First-principles data

Calculations on PdSb2 (palladium diantimonide) (Pnnm, no. 58) (+2.4% uniaxial strain along [010], other dimensions held) with DFT (PBEsol) (remark: without LO-TO splitting) yield a highest phonon wavenumber at q = 0 (without LO–TO splitting) of 192 cm⁻¹.
Calculations on Bi2Br2STe (P3m1, no. 156) with HSE06+D3 (remark: without LO-TO splitting) yield a highest phonon wavenumber at q = 0 (without LO–TO splitting) of 244 cm⁻¹.
With rev-vdW-DF2, we obtain for GeTe4Zn2 (I-42m, no. 121) (remark: without LO-TO splitting) a highest phonon wavenumber at q = 0 (without LO–TO splitting) of 205 cm⁻¹.
With DFT (PBEsol), we obtain for Au2B (Pnnm, no. 58) (on the lattice of Pt2B) (remark: without LO-TO splitting) a highest phonon wavenumber at q = 0 (without LO–TO splitting) of 581 cm⁻¹.
Calculations on hafnon (hafnium silicate) (+3% biaxial strain in the (001) plane) with DFT (PBEsol) (remark: without LO-TO splitting) yield a highest phonon wavenumber at q = 0 (without LO–TO splitting) of 972 cm⁻¹. Measurements on unstrained HfSiO4 (I41/amd) find a highest zone-centre phonon of 1022 cm⁻¹ (powder, Raman spectroscopy).
Calculations on LuSi (Cmcm) with HSE06 hybrid DFT (remark: without LO-TO splitting) yield a highest phonon wavenumber at q = 0 (without LO–TO splitting) of 366 cm⁻¹.
Calculations on ZrMo2CN2 (I4mm) with DFT (PBEsol) (remark: without LO-TO splitting) yield a highest phonon wavenumber at q = 0 (without LO–TO splitting) of 706 cm⁻¹.
With r2SCAN meta-GGA, we obtain for AsBaRu (P4/nmm, no. 129) (+1% biaxial strain in the (001) plane) (remark: without LO-TO splitting) a highest phonon wavenumber at q = 0 (without LO–TO splitting) of 259 cm⁻¹.
With MACE-MPA-0 (machine-learned potential), we obtain for Ba2Cd2OP2 (I4/mmm, no. 139) (remark: without LO-TO splitting) a highest phonon wavenumber at q = 0 (without LO–TO splitting) of 372 cm⁻¹.
Calculations on L10 PtV with DFT (PBEsol) (remark: without LO-TO splitting) yield a highest phonon wavenumber at q = 0 (without LO–TO splitting) of 231 cm⁻¹.
Calculations on Ag2Br6GeSn (R3, no. 146) (-4.5% uniaxial strain along [0001]) with HSE06 hybrid DFT (remark: without LO-TO splitting) yield a highest phonon wavenumber at q = 0 (without LO–TO splitting) of 206 cm⁻¹.
Calculations on Ag3Sb (Pmmn, no. 59) (+1.5% biaxial strain in the (010) plane) with DFT (PBEsol) (remark: without LO-TO splitting) yield a highest phonon wavenumber at q = 0 (without LO–TO splitting) of 147 cm⁻¹.
Calculations on BaBr5SbSr3 (Imm2, no. 44) with r2SCAN meta-GGA (remark: without LO-TO splitting) yield a highest phonon wavenumber at q = 0 (without LO–TO splitting) of 148 cm⁻¹.
With HSE06 hybrid DFT, we obtain for NbPtAl2 (P4/mmm) (-0.75% uniaxial strain along [001]) (remark: without LO-TO splitting) a highest phonon wavenumber at q = 0 (without LO–TO splitting) of 345 cm⁻¹.
Calculations on CrPb2 (I4/mmm, no. 139) with r2SCAN meta-GGA (remark: not the ground state; without LO-TO splitting) yield a highest phonon wavenumber at q = 0 (without LO–TO splitting) of 143 cm⁻¹.
Calculations on Nb4SSe3 (P-6m2, no. 187) (at 15 GPa) with r2SCAN meta-GGA (remark: without LO-TO splitting) yield a highest phonon wavenumber at q = 0 (without LO–TO splitting) of 407 cm⁻¹.